| Formula | Space group | System | measured | Theory | Remark | Result |
|---|---|---|---|---|---|---|
| zinc blende gallium(III) nitride | - | at 10 GPa | GaN (hexagonal, P63mc) at ambient pressure: bulk modulus = 210 GPa (Voigt average of measured single-crystal stiffnesses) | GFN1-xTB (tight binding) | - | bulk elastic modulus 142 GPa |
| alpha-quartz silicon dioxide | - | +0.8% biaxial strain in the (0001) plane | unstrained SiO2 (P3121): volume = 12.58 Å³/atom (diffraction) | rigid-ion Morse (force field) | - | mean atomic volume 12.9 Å3/atom |
| Lu5Ni2Cd4 | Pbam | - | - | DFT (PBE) | - | lattice parameter a 7.833 angstrom; b-axis length 17.88 angstrom; unit-cell parameter c 3.443 angstrom |
| AlAs₂Ga₂Sb | #44 | -1.5% uniaxial strain along [100] | - | r2SCAN meta-GGA | - | strain energy 2.017 meV atom⁻¹; uniaxial stress σ (positive in tension) -1.699 GPa |
| Ga (gallium) | #64 | -2.4% biaxial strain in the (001) plane | unstrained Ga (Cmce): highest zone-centre phonon = 246 cm⁻¹ (Raman scattering) | SevenNet-0 (machine-learned potential) | doubtful: it relaxed to a cell whose proportions differ from the given one's by over 8%; without LO-TO splitting | highest-frequency Γ mode without LO–TO splitting 187 cm⁻¹ |
| Bi₂Te | #164 | +1.5% biaxial strain in the (0001) plane | - | PBE+D3 | - | strain energy 1.528 meV atom⁻¹; ⟨σ_∥⟩ (tension positive) 0.547 GPa |
| ZrSn2S6 | - | sheet, -1% biaxial strain in its plane | - | HSE06@PBE | - | calculated energy gap 1.85 eV |
| CdCl₂ (cadmium(II) chloride) | #166 | - | a = 3.86, c = 17.5 Å (C19), density = 4.05 g/cm³ (given as relative density) | PBE+D3(BJ) | - | lattice parameter a 3.858 angstrom; unit-cell parameter c 17.47 angstrom; crystallographic density D_x 4.057 g/cm^3; nearest-neighbor distance averaged over all atoms 2.655 angstrom; smallest first-neighbour distance of chlorine 2.655 angstrom; longest center-to-vertex distance in the Cl coordination polyhedron 2.655 angstrom |